First-principles data

Q: What does DFT (PBEsol) give for Co4Al3Si (No. 123) (at 10 GPa)?
A: The length of lattice vector a is 2.756 angstrom, the cell length c is 11.11 angstrom, the mass density is 6.780 g/cc, the average nearest-neighbor distance is 2.372 angstrom, the minimum distance from Si to its nearest neighbors is 2.334 angstrom and the longest Si–X distance (X = first-shell neighbor) is 2.334 angstrom.

Task: estimate the r2SCAN meta-GGA result for BaScAgSe3 (No. 11).
Answer: length of lattice vector a 8.343 angstrom, unit cell dimension b 4.154 angstrom, cell length c 9.474 angstrom, mass density 5.587 g/cc, average nearest-neighbor distance 2.764 angstrom and conventional unit cell angle β 107.4 degrees

Task: estimate the r2SCAN meta-GGA result for rhombohedral LaAlO3 (No. 167).
Answer: length of lattice vector a 5.364 angstrom, cell length c 13.10 angstrom, mass density 6.530 g/cc and average nearest-neighbor distance 2.025 angstrom
In experiments on it, a = 3.78 Å (perovskite) and the density is 6.51 g/cm³ (rhombohedral perovskite).

Task: estimate the HSE06 hybrid DFT result for MgCN2 (No. 166).
Answer: length of lattice vector a 3.275 angstrom, cell length c 14.09 angstrom, mass density 2.448 g/cc, average nearest-neighbor distance 1.465 angstrom, minimum distance from N to its nearest neighbors 1.219 angstrom and longest N–X distance (X = first-shell neighbor) 1.219 angstrom
Measurements on it find a = 3.273, c = 14.128 Å (powder X-ray diffraction).